formula	space group	system	method	remark	result	observed
WZr4TiN6	P4mm	on the lattice of HfZr4TiN6	HSE06 hybrid DFT	-	density of states within about 0.4 eV of the Fermi level 0.364 states/eV per atom	-
Sr3GeO	Imma	-	r2SCAN meta-GGA	-	volume 25.7 Å³ per atom	Sr3GeO (Pnma): volume 25.73 Å³/atom (diffraction)
In2O3	P-421c	-	DFT (PBEsol)	doubtful	mean electronic relative permittivity 4.915; long-wavelength refractive index (mean over directions) 2.217	In2O3 (Ia-3): electronic permittivity 4.5, refractive index 1.9985 (minimum-deviation prism)
HfTe	I41md	-	optB88-vdW	-	volume 24.1 Å³ per atom	-
ScTiZr6Cu4	I4mm	(001) biaxial strain, ε = +2.4%	DFT (PBEsol)	-	volume 18.5 Å³ per atom	-
CH3Cl	Cmc21	-	optB88-vdW	-	volume 11.4 Å³ per atom	-
ordered In0.5GaAl0.5NAs	Pm	-	PET-MAD-S 1.6 (machine-learned potential)	without LO-TO splitting	top optical phonon 535 cm⁻¹	-
CdTi5	P-6m2	at 10 GPa	r2SCAN meta-GGA	-	density of states within about 0.2 eV of the Fermi level 0.749 states/eV per atom	-
Ba2SrV2O8	R-3m	-	DFT (PBEsol)	-	elastic constant C33 178.3 GPa; elastic constant C44 31.78 GPa; highest zone-centre vibration of the computed cell 890.7 cm⁻¹; Poisson's ratio (Hill average) 0.323; longitudinal speed of sound in a polycrystal 5.001 km/s; transverse speed of sound in a polycrystal 2.556 km/s	-
Cd5ZnSeS3Te2	Cm	-2% biaxial strain in the (010) plane	HSE06 hybrid DFT	-	calculated smallest direct gap 1.556 eV; energy relative to the unstrained cell 5.437 meV/atom; mean in-plane stress, positive in tension -1.526 GPa	-
MgBeSn2P4	I-4	-	r2SCAN meta-GGA	-	mean electron mass 0.26 electron masses	-
Cs2AuCdI	P4/nmm	at 8 GPa	PET-OMat-S (machine-learned potential)	-	volume 31.7 Å³ per atom	-